DFT (PBEsol) predicts that trigonal SrBa₂O₃ [P3̄m1] has a mean atomic volume of 19 Å^3/atom.

DFT (PBEsol) gives rhombohedral Ga₂NP [R3m] (ε_biax = -3% in the (0001) plane) (remark: without LO-TO splitting) a maximum zone-center phonon frequency (no LO-TO splitting) of 628 cm⁻¹.

SevenNet-l3i5 (machine-learned potential) predicts that WAlSeS3 [Amm2] has a mean atomic volume of 20 Å^3/atom.

mBJ gives orthorhombic GaSc₃N₄ [Cmmm] (ε_biax = -0.5% in the (010) plane) a calculated smallest direct gap of 1.509 eV.

PET-MAD-S 1.6 (machine-learned potential) gives AlB2-type TaB₂ (under uniaxial strain of -3% in the [112̄0] direction) a lowest ω_opt(Γ) (< 0 if imaginary) of 405.3 cm⁻¹.

DFT (PBEsol) gives Ga3AlPN3 [Pm] a Voigt–Reuss–Hill shear modulus of 81.13 GPa, a Young's modulus E in the Hill approximation of 205.9 GPa, a maximum phonon frequency at Γ (simulation cell) of 625.7 cm⁻¹, a ΔE_mix vs. Pm Ga₃AlP₄ and Pm Ga₃AlN₄ of 171.7 meV per atom, a ν_VRH of 0.269 and an empirical-model Hv of 12.25 GPa.

r2SCAN meta-GGA gives L12 AlNi₃ (ε_biax = +3.6% in the (110) plane) a lowest ω_opt(Γ) (< 0 if imaginary) of 190.5 cm⁻¹.

MACE-MPA-0 (machine-learned potential) predicts that GaInO₃ II has a mean atomic volume of 12 Å^3/atom. Measurements on it find a volume of 11.42 Å³/atom (diffraction).

HSE06 hybrid DFT predicts that rhombohedral RuTiCN [R3̄m] (remark: doubtful: it includes the strain energy of another functional's geometry) has a formation energy from the elements of -0.3 eV/atom.

r2SCAN meta-GGA predicts that trigonal SnAu₂In₂ [P3̄m1] has a calculated band gap E_g of 0.0 eV.

r2SCAN meta-GGA gives K5CuSb2 [R-3m] a lowest ω_opt(Γ) (< 0 if imaginary) of 37.55 cm⁻¹, an average lattice thermal conductivity at 300 K of 0.488 W/m-K, a phonon thermal conductivity perpendicular to the c-axis at 300 K of 0.478 W/m-K, a c-axis κ_lat at 300 K of 0.509 W/m-K and a mean κ_lat of the monoisotopic crystal at T = 300 K of 0.489 W/m-K.

r2SCAN meta-GGA gives rhombohedral Al₂Hf₃B₄ [R32] (under uniaxial strain of -0.8% in the [11̄00] direction) (remark: without LO-TO splitting) a maximum zone-center phonon frequency (no LO-TO splitting) of 759 cm⁻¹.

optB88-vdW predicts that orthorhombic HfTa₂AsP₂ [Amm2] (remark: doubtful: it includes the strain energy of another functional's geometry) has a formation energy from the elements of -0.8 eV/atom.

PET-OMat-S (machine-learned potential) gives monoclinic ZrHfSc₄N₄ [C2/m] a bulk modulus K of 145 GPa.

DFT (PBEsol) gives orthorhombic SnSSe [I2₁2₁2₁] a calculated band gap E_g of 1.4 eV. In experiments on SnSSe (alloy, P-3m1), the band gap is 1.59 eV (nanostructure, diffuse reflectance).

DFT-LDA gives CSbO3 [R-3m] a CBM effective mass of 0.36 mₑ.

MACE-MPA-0 (machine-learned potential) predicts that In3Ga2P2Sb3 [C2] (-1.6% biaxial strain in the (010) plane) has a lowest ω_opt(Γ) (< 0 if imaginary) of 58.31 cm⁻¹.

AK13 predicts that CuVO3 [Cm] has a calculated smallest direct gap of 1.140 eV.

HSE06 hybrid DFT gives HfZrTi4 [Immm] a calculated band gap E_g of 0.0 eV.

WC predicts that SrCa2Ga4 [Immm] has a N(E) within ~0.2 eV of E_F of 0.598 states/eV per atom.

DFT (PBEsol) gives monoclinic La₂S₃ [C2/m] (remark: without LO-TO splitting) a maximum zone-center phonon frequency (no LO-TO splitting) of 264 cm⁻¹.

PET-OMat-S (machine-learned potential) gives rhombohedral Zn₄HgTe₅ [R3m] (at 0.5 gigapascals) (remark: without LO-TO splitting) a maximum zone-center phonon frequency (no LO-TO splitting) of 187 cm⁻¹.

revTPSS predicts that GeSi2 [Imma] (+0.5% uniaxial strain along [010]) has a ΔE vs. the undeformed cell of 0.234 meV per atom and a tension-positive uniaxial stress of 0.733 GPa.

LDA (VWN) gives hexagonal Al₂AgTi [P6̄m2] a calculated band gap E_g of 0.0 eV.

HSE06 hybrid DFT gives cubic InCu₄Ca [F4̄3m] (+1.5% [001] uniaxial strain, lateral dimensions fixed) a calculated band gap E_g of 0.0 eV.

PET-OMat-S (machine-learned potential) predicts that tetragonal Al₃P₂Sb [I4̄m2] (+2% equibiaxial strain in (001), other strain components zero) has a ΔE vs. the undeformed cell of 8.741 meV per atom and a direction-averaged in-plane stress σ_ip (positive for tension) of 2.822 GPa.

DFT (PBEsol) gives orthorhombic InScN₂ [Pmmn] (under uniaxial strain of -3% in the [001] direction) a ΔE vs. the undeformed cell of 10.74 meV per atom and a tension-positive uniaxial stress of -9.686 GPa.

HSE06 hybrid DFT predicts that hexagonal Al₃Zn₂Sc [P6/mmm] has a formation energy from the elements of -0.1 eV/atom.

DFT (PBEsol) gives monoclinic CuRhTe₄ [P2/m] (at 8 gigapascals) a calculated band gap E_g of 0.0 eV.

OFR2 gives TiNbZn2 [P4/mmm] (+2% uniaxial strain along [100]) a N(E) within ~0.2 eV of E_F of 0.652 states/eV per atom, a Fermi velocity averaged over the Fermi surface of 3.941 10⁵ m/s, a ΔE vs. the undeformed cell of 2.993 meV per atom and a tension-positive uniaxial stress of 2.660 GPa.

HSE06 hybrid DFT gives monoclinic AlIn₃SbAs₃ [Cm] a calculated smallest direct gap of 0.479 eV, a hole effective mass (harmonic mean over directions) of 0.104 mₑ, a Voigt–Reuss–Hill shear modulus of 30.70 GPa, a Young's modulus E in the Hill approximation of 78.16 GPa, a ν_VRH of 0.273 and an empirical-model Hv of 4.636 GPa.

r2SCAN+D3(BJ) predicts that rhombohedral LiYSTe [R3̄m] has an ε(0) of 12.